{"formula": "rock salt SrTe", "sg": "No. 225", "xc": "DD-PBE0", "computed band gap [eV]": 2.65, "experiment": "smallest direct gap 3.6 eV (optical spectroscopy)"}
{"formula": "NaLaVO4", "sg": "No. 129", "case": "-0.75% uniaxial strain along [001]", "xc": "r2SCAN", "remark": "not the ground state", "lattice constant a [Å]": 3.776, "lattice constant c [Å]": 12.55, "density [g/cm³]": 5.137, "mean distance to the nearest neighbour [Å]": 2.040, "shortest distance from O to its first shell of neighbours [Å]": 1.668, "longest distance from O to its first shell of neighbours [Å]": 2.861}
{"formula": "CdAs2", "sg": "No. 98", "xc": "r2SCAN", "lowest optical phonon at the zone centre (negative if imaginary) [cm⁻¹]": 51.45, "mean lattice thermal conductivity at 300 K [W/(m K)]": 3.476, "lattice thermal conductivity across the c axis at 300 K [W/(m K)]": 2.686, "lattice thermal conductivity along the c axis at 300 K [W/(m K)]": 5.056, "mean lattice thermal conductivity at 300 K with a single isotope of each element [W/(m K)]": 3.500}
{"formula": "chalcopyrite ZnSiAs2", "case": "at 1.5 GPa", "xc": "r2SCAN", "computed band gap [eV]": 1.39, "experiment": "ZnSiAs2 (I-42d) at ambient pressure: band gap 1.75 eV"}
{"formula": "CrIr3", "sg": "No. 221", "xc": "PBEsol", "magnetic moment [μB per atom]": 0.30}
{"formula": "Cd5OTe4", "sg": "No. 119", "xc": "PBEsol", "formation energy [eV per atom]": -0.42}
{"formula": "LaPdGeO", "sg": "No. 129", "xc": "rev-vdW-DF2", "formation energy [eV per atom]": -1.59}
{"formula": "TiWSe2Te2", "sg": "No. 156", "xc": "SCAN+rVV10", "volume [Å³ per atom]": 23.8}
{"formula": "SrNb2O6", "sg": "No. 12", "xc": "HSE06", "lattice constant a [Å]": 9.990, "lattice constant b [Å]": 3.857, "lattice constant c [Å]": 7.551, "density [g/cm³]": 4.641, "mean distance to the nearest neighbour [Å]": 1.929, "β of the conventional cell [°]": 114.7, "experiment": "SrNb2O6 (P21/c): density 5.174 g/cm³ (from XRD lattice parameters)"}
{"formula": "Cd3In", "sg": "No. 221", "xc": "PBEsol", "lowest optical phonon at the zone centre (negative if imaginary) [cm⁻¹]": 59.82}
{"formula": "CsGaH4", "sg": "No. 216", "xc": "SCAN0", "volume [Å³ per atom]": 20.0}
{"formula": "In4P3Sb", "sg": "No. 25", "xc": "HSE06", "lattice constant a [Å]": 4.283, "lattice constant b [Å]": 8.582, "lattice constant c [Å]": 6.046, "density [g/cm³]": 5.036, "mean distance to the nearest neighbour [Å]": 2.591, "mean distance from In to its 4 nearest neighbours [Å]": 2.626}
{"formula": "TaNbZn2", "sg": "P4/mmm", "xc": "r2SCAN", "computed band gap [eV]": 0.00}
{"formula": "Sc4GaPS2", "sg": "P2/m", "xc": "PET-OMat-S (machine-learned potential)", "shear modulus (Hill average) [GPa]": 46.09, "Young's modulus (Hill average) [GPa]": 117.5, "Poisson's ratio (Hill average)": 0.274, "longitudinal speed of sound in a polycrystal [km/s]": 6.250, "transverse speed of sound in a polycrystal [km/s]": 3.486, "elastic Debye temperature [K]": 434.1}
{"formula": "Cd2Mg2SeTe3", "sg": "No. 156", "xc": "PET-OMat-S (machine-learned potential)", "volume [Å³ per atom]": 33.5}
{"formula": "BaAuGa2Si", "sg": "No. 107", "xc": "PBEsol", "resistivity times mean free path, ρλ (in the basal plane) [10⁻¹⁶ Ω m²]": 14.29, "resistivity times mean free path, ρλ (along c) [10⁻¹⁶ Ω m²]": 27.00, "Poisson's ratio (Hill average)": 0.315, "longitudinal speed of sound in a polycrystal [km/s]": 3.773, "transverse speed of sound in a polycrystal [km/s]": 1.962, "elastic Debye temperature [K]": 235.9}
{"formula": "TaCoIr2", "sg": "No. 119", "xc": "r2SCAN+rVV10", "density of states within about 0.2 eV of the Fermi level [states/eV per atom]": 0.822, "mean Fermi velocity [10⁵ m/s]": 2.737}
{"formula": "IrCu2Al3", "sg": "No. 164", "xc": "r2SCAN", "phonon-limited resistivity at 300 K [μΩ cm]": 10.9}
{"formula": "Ba2MoZnN", "sg": "No. 123", "xc": "LDA", "remark": "doubtful", "formation energy [eV per atom]": -0.23}
{"formula": "Cd3ZnSe4", "sg": "No. 121", "xc": "MACE-MPA-0 (machine-learned potential)", "volume [Å³ per atom]": 28.5}
{"formula": "CaSeS", "sg": "No. 63", "xc": "LDA", "remark": "without LO-TO splitting", "highest zone-center phonon [cm⁻¹]": 319}
{"formula": "Ti3RhMn2", "sg": "P4/mmm", "xc": "MGGAC", "computed band gap [eV]": 0.00}
{"formula": "GeTe2", "sg": "No. 14", "xc": "mBEEF", "computed smallest direct gap [eV]": 0.660}
{"formula": "CuSn", "sg": "No. 191", "xc": "r2SCAN", "volume [Å³ per atom]": 19.1, "experiment": "CuSn (P63/mmc): volume 19.33 Å³/atom (diffraction)"}